Experimentally, unstrained AlSb (F-43m) has a volume of 28.86 Å³/atom (diffraction). GGA-PBE gives aluminum antimonide (AlSb) (uniaxial [001] strain of +1.5%) a volume of 30.6 Å³ per atom.

GGA-PBEsol gives C2HfSi (P-4m2, No. 115) (biaxial ε∥ = -2%, (001) plane) a mean in-plane stress, positive in tension of -5.834 GPa.

PET-OMAD-S (machine-learned potential) predicts that Ag4CdMg3 (Im-3m, No. 229) has a shear modulus (Hill average) of 24.64 GPa, a Young's modulus (Hill average) of 66.45 GPa, a highest zone-centre vibration of the computed cell of 252.1 cm⁻¹, an energy of mixing from MgAg and CdAg in the Pm-3m structure of -4.950 meV/atom and a Poisson's ratio (Hill average) of 0.348.

GGA-PBEsol gives MoPt (Pmma) a volume of 14.9 Å³ per atom.

Measurements on SnO2 (P42/mnm) find a bulk modulus of 203 GPa (polycrystal, ultrasonic). GGA-PBEsol gives rutile tin dioxide (P42/mnm, No. 136) (starting from orthorhombic Pnnm) a bulk modulus of 192 GPa.

SevenNet-l3i5 (machine-learned potential) gives CNNbZr (P3m1, No. 156) an elastic constant C44 of 142.4 GPa, a Poisson's ratio (Hill average) of 0.287, a longitudinal speed of sound in a polycrystal of 7.984 km/s, a transverse speed of sound in a polycrystal of 4.365 km/s and an elastic Debye temperature of 633.9 K.

MS2 gives CaZn3O4 (P-43m) a mean electron effective mass of 0.24 electron masses.

PET-OMAD-S (machine-learned potential) predicts that Al3Cu (I4/mmm, No. 139) has a volume of 14.8 Å³ per atom.